First-principles data

formula & space group & case & theory & remark & mean atomic volume [A^3/atom] & expt. \\
\hline
CsCl-type PdMg & - & - & PBE & - & 16.2 & volume 15.19 Å³/atom (diffraction) \\
rhombohedral Ta3W2C5 & R-3m & P = 4 GPa & MACE-MPA-0 (machine-learned potential) & - & 10.8 & - \\
tetragonal Hf3SnO8 & P-4m2 & - & PBEsol & - & 11.0 & - \\
orthorhombic GeSSe & I212121 & - & MACE-MPA-0 (machine-learned potential) & - & 26.9 & - \\
monoclinic InSb3Se3Te3 & Cm & - & optB88-vdW & - & 31.0 & - \\
monoclinic IrPdGe2 & P21 & - & LDA & - & 14.7 & - \\
triclinic GaAlInP3 & P1 & - & r2SCAN & - & 22.1 & - \\
trigonal Cr2NbC3 & P-3m1 & - & SevenNet-0 (machine-learned potential) & - & 9.4 & - \\
cubic Laves phase ScCo2 & - & - & PBE & doubtful & 13.6 & volume 13.63 Å³/atom (diffraction) \\
tetragonal ordered Hf0.2Ti0.8N & I4/m & ε_biax = -1.5% in the (100) plane & GFN1-xTB (tight binding) & - & 9.2 & - \\
rock-salt GaTe & Fm-3m & - & PBE & - & 25.7 & GaTe (C2/m): volume 29.94 Å³/atom (diffraction) \\
Ag4VO4 & I-4 & +0.5% biaxial strain in the (100) plane & PBEsol & - & 14.4 & - \\
Hg2SSe & P-4m2 & - & revPBE & - & 30.3 & - \\
SnSi7C8 & P3m1 & -3% uniaxial strain along [11-20] & GFN1-xTB (tight binding) & - & 11.3 & - \\
orthorhombic GeSi2O6 & C222 & - & rigid-ion Morse (force field) & - & 14.9 & - \\
NbW3Si8 & Cmmm & - & PET-OMAD-S (machine-learned potential) & - & 13.6 & - \\